Compound & Symmetry & Case & Theory & Remark & Result & lab value \\
\hline
MoN$_{2}$W & P3m1, #156 & P3m1 configuration, 6% heteroatomic pairs & PBE & - & volume 10.2 Å³ per atom & - \\
Ge$_{2}$SSe & P2$_{1}$/m, #11 & - & rev-vdW-DF2 & - & volume 22.2 Å³ per atom & - \\
Ag$_{3}$Sb & Pmmn, #59 & (010) plane strained biaxially by +2% & CHGNet 0.3.0 (machine-learned potential) & - & volume 20.2 Å³ per atom & unstrained Ag3Sb (Pmmn): volume 19.03 Å³/atom (diffraction) \\
Ca$_{2}$MgSn$_{2}$Sr & Pmn2$_{1}$, #31 & - & PBE+D3(BJ) & doubtful: it includes the strain energy of another functional's geometry & formation energy -0.53 eV/atom & - \\
W7Mo & P-4m2 & - & PBE & - & density of states within about 0.2 eV of the Fermi energy 0.388 states/eV per atom & - \\
zinc-blende GeSi & - & - & PBE0@PBE & - & computed band-gap energy 1.69 eV & Si0.5Ge0.5 (alloy, amorphous): optical gap 1.45 eV (film, hydrogenated a-Si,Ge:H, about 50 at.% Ge, glow discharge, Tauc plot) \\
NbTe$_{4}$W & - & atomically thin sheet & r2SCAN & - & density of states within about 0.2 eV of the Fermi energy 0.574 states/eV per atom & - \\
AgSn$_{3}$ & P-6m2, #187 & - & PBE & - & density of states within about 0.2 eV of the Fermi energy 0.469 states/eV per atom; average v$_{F}$ 9.576 10⁵ m/s; Hill shear modulus 8.83 GPa; Young's modulus (Voigt–Reuss–Hill average) 25.03 GPa; second-order elastic constant C$_{11}$ 60.03 GPa; second-order elastic constant C$_{12}$ 47.79 GPa & - \\